CaFeV₃O₁₀ in P-1
functional: r²SCAN
maximum local spin moment: 3.980 μ_B

O3-KCrS₂, biaxially strained by -3.6% in the (0001) plane
functional: B3LYP
maximum local spin moment: 2.833 μ_B
experiment: unstrained KCrS2 (R-3m): ordered moment = 3.04 μB (powder, for Cr, neutron diffraction)